PBEsol ΔSCF, scaled to measurement predicts that YCa₂F₇ (C2) has a Ce³⁺ 4f→5d_1 excitation energy of 4.98 eV and a Ce³⁺ 5d–4f emission energy of 3.83 eV.

r2SCAN predicts that the (103) surface of AcPdGe2 (Immm) has an electron work function of 3.41 eV.

r2SCAN+U predicts that TiFeSr₂O₆ (Fm-3m) has a largest site-resolved magnetic moment of 3.55 μB, a volume magnetization μ_0M of 0.00 T, a modulus of the electron spin polarization P(E_F) of 0.0 % and an energy advantage of parallel spin alignment over the best alternative arrangement of -16 meV per magnetic atom.

RPBE gives the (001) surface of NbPt5P (P4/mmm) a hydrogen adsorption energy calculated with the RPBE functional of -0.02 eV.

r2SCAN gives Ti₂Al₃LiO₉ (P-3) an E_f of -3.18 eV atom⁻¹.

GW (G₀W₀@r2SCAN) predicts that TaNaF₆ (R-3) has a theoretical bandgap of 11.79 eV.

r2SCAN predicts that the (100) surface of NaCl-type SnAs has an electron work function of 4.28 eV.

PBEsol gives Hᵢ in Ir₄LaB₄ (P4₂/n) a binding energy of a single interstitial H atom of -0.59 eV, a V(host + one H atom) − V(host) of 2.7 Å³ and a M_tot(host cell + one H atom) − M_tot(host cell) of 0.00 μB.

r2SCAN predicts that PtPdRh₂ (R3m) has an E_f of 0.03 eV atom⁻¹.

r2SCAN predicts that the (001) surface of YCaSi₂ (Pmma) has an E_surf of 0.55 J/m^2.

HSE06 predicts that KSiBO₄ (P-6) has a theoretical bandgap of 7.00 eV.

HSE (33% exact exchange) defect energies in mass action gives SnSe, doped with 10^19.04 cm⁻³ Tl, grown at 300 °C with anion share 1 a log10 hole carrier concentration (cm-3) of 19.04.

PBEsol gives ZrTcSi (P-62m) an E_f of -0.93 eV atom⁻¹.

Quantum ESPRESSO (PBE, charged gate) predicts that H/Ge₁Si₂/CH3 under 1.5% tensile strain with a hole density of 1.7×10¹³ cm⁻² has an energy-gap Stark shift of 82 meV and a SiO₂-equivalent thickness of the total gate capacitance of 1.67 nm.

r2SCAN predicts that VNa₂RbO₄ (I-42m) has an E_f of -2.35 eV atom⁻¹.

HSE (33% exact exchange) defect and phase energies in mass action gives lithium-doped ZnTe with a dopant concentration of 10^19.5 cm⁻³, annealed at 450 °C after growth at 1000 °C, an anion share of 0.8 and a hydrogen partial pressure of 10^0 bar a log₁₀(solubility/cm⁻³) of 20.46 and a supersaturation of the dopant of -0.185 eV.

PBEsol gives Ga₄As₃P (1.15 µm, 1e15 cm⁻³ doping) a mixing enthalpy ΔH_mix relative to the binaries of 6.2 meV atom⁻¹.

PBEsol gives Li₂SiO₃ (Aem2) a mass per unit volume of 2.47 g/cm³. Experimentally, Li2SiO3 (Cmc21) has a density of 2.52 g/cm³.

r2SCAN predicts that BiBO₃ (Pna2₁) has a net magnetic moment μ of 0.00 Bohr magnetons per atom.

r2SCAN+rVV10 gives BiHf₂ (C2/m) a mass per unit volume of 13.38 g/cm³, an energy relative to competing phases of 31 meV atom⁻¹, a cohesive energy (E_coh) of 5.52 eV atom⁻¹ and a N(E_F) of 0.38 per eV per atom.

HSE06 predicts that NaOH (Pbcm) has a theoretical lowest direct bandgap of 5.39 eV.

PBEsol predicts that +2.5%-strained GaSb with one Tl atom knocked off its site has a Frenkel-pair formation energy E_FP of 2.84 eV and a defect-pair relaxation volume of -7.22 Å³.

r2SCAN predicts that Cs₂ZnC₂O₆ (I-42d) has a mass per unit volume of 4.10 g/cm³, an energy relative to competing phases of 37 meV atom⁻¹ and a cohesive energy (E_coh) of 4.90 eV atom⁻¹.

r2SCAN+rVV10 predicts that GdOI (P4/nmm) has a net magnetic moment μ of 0.00 Bohr magnetons per atom.